- AuAg2KO2 (Ibam): HSE06 calculated band gap 1.79 eV
- HfTaTc (Cmcm): PBEsol ρ_calc 14.74 g/cm³, electronic DOS g(EF) 0.80 per eV per atom
- kalsilite AlKSiO4 (P31c): r2SCAN, of the electrons alone, at long wavelengths RI 1.536, n_max − n_min 0.003 [experiment: AlKSiO4 (kaliophilite): refractive index = 1.532 (at 589 nm, single tabulated index), size of the birefringence = 0.005 (single crystal, at 589 nm)]
- Au2CuMg (Fm-3m): r2SCAN ρ_calc 12.65 g/cm³, E_hull (compound itself excluded from the hull) 23 meV per atom, cohesive energy of the solid 3.45 eV per atom, electronic DOS g(EF) 0.27 per eV per atom
- PtBi2TeSe4 (P3m1), compare: mixture: PBE equilibrium volume V0 (GGA-PBE) 29.03 Å3/atom, PBE formation energy -0.359 eV per atom
- Hg3Rb6Ge4O12 (P1): r2SCAN with independent particles and HSE06's gap, at 589 nm optical birefringence at λ = 589 nm (provided ħω is below the direct bandgap) 0.187, real part of the refractive index at 589 nm (provided the direct gap exceeds the photon energy) 1.93
- β-PtO2, temperature: 600: a constant relaxation time in r2SCAN with spin-orbit coupling Seebeck coefficient α (no doping, 600 K) 15 μV K⁻¹
- Zn3LiKO4 (Cm): a calculation of effective masses (r2SCAN on HSE06's structure, without spin-orbit coupling) smallest principal effective mass of holes 1.05 m_e, mh* along the heaviest direction 6.59 m_e, energy separation between the highest and second-highest valence bands at the VBM k-point 0.05 eV, closest approach in energy of the next band to the lowest conduction band in the vicinity of the CBM 4.07 eV, smallest separation ΔE_min to the next band for near-edge hole states 0.02 eV
- Sc2CdS4 (Fd-3m): r2SCAN total magnetic moment per atom 0.00 μB per atom
- wolframite-type TaScO4 (P2/c): r2SCAN electron density-of-states effective mass 6.59 m_e, lightest principal electron mass 2.00 m_e, electron effective mass in the heaviest direction 2.98 m_e, interband spacing to the next-higher band at the electron band edge 0.04 eV, DOS effective mass md* for holes 6.23 m_e, smallest principal effective mass of holes 2.52 m_e
- alpha-Bi2O5Se (Aem2): HSE06 calculated Eg^dir 4.23 eV, calculated Eg (with SOC) 3.72 eV
- Cd2LiBrCl4 (P3m1): r2SCAN, of the electrons alone, at long wavelengths n_max − n_min 0.135, RI 1.784
- BeZrSi (P-6m2): r2SCAN+rVV10 E_form -0.80 eV per atom
- Ba2Hg (I4/mmm): r2SCAN E_form -0.43 eV per atom
- AuRbSe (Cmcm): r2SCAN r2SCAN high-frequency relative permittivity 4.58
- ReMgPb2O6 (Fm-3m): r2SCAN optical transmission window width above the lowest-energy plasmon 1.95 eV, photon-energy span of the hyperbolic band 0.00 eV, chroma C* 10, lightness in CIE L*a*b* colour space 53, a* (+ red, − green) 0.00, CIELAB yellow-blue coordinate b* -10
- CoLi2H4 (I4/mmm): PBEsol with the coupling to phonons electronic specific heat coefficient γ 1.61 mJ/(mol K²)
- BiCsO2 (C2/c): HSE06 with spin-orbit coupling ΔE_valley (VBM, HSE06) 0.000 meV
- InCaSrN (P4/nmm): r2SCAN+rVV10, for the best-conducting or the mean polarisation (remark: above a zero of ε1 at 1.43 eV that is too damped to count) Epl of the lowest plasmon mode (best-conducting or average polarization) 10.03 eV
- fergusonite YNbO4 (C2/c): r2SCAN+rVV10 calculated band gap 4.12 eV [experiment: band gap = 4.4 eV (transmittance)]
- RbF3 (I4/mcm): HSE06 calculated band gap 4.44 eV
- NbTi2C3 (P63/mmc): r2SCAN E_form -0.85 eV per atom
- BaCaS2 (R-3m), start: r²SCAN: GW (G₀W₀@r2SCAN) calculated band gap 3.87 eV
- NaBiCl4 (P-1): r2SCAN ε∞ 3.75